1. Br6 Cu2 Mn1 [C2/m]: r²SCAN+U+rVV10 (remark: the magnetic order is undecided) largest atomic moment 4.48 μB, magnetisation 0.16 T, size of the spin polarisation at Fermi level 92 %, lead of parallel spins over the best other order 0.0 meV per magnetic atom
2. Ca1 O4 S1 [R3m]: r²SCAN volume 12.9 Å³ per atom; vs lab value: Ca1 O4 S1 (Cmcm): volume 12.72 Å³/atom (diffraction)
3. WICl2 [Cmcm]: r²SCAN+U largest atomic moment 1.88 μB, magnetisation 0.00 T, lead of parallel spins over the best other order -182 meV per magnetic atom
4. Sr2FeOsO6 [P21/c]: r²SCAN largest atomic moment 3.80 μB, magnetisation 0.00 T, lead of parallel spins over the best other order -158 meV per magnetic atom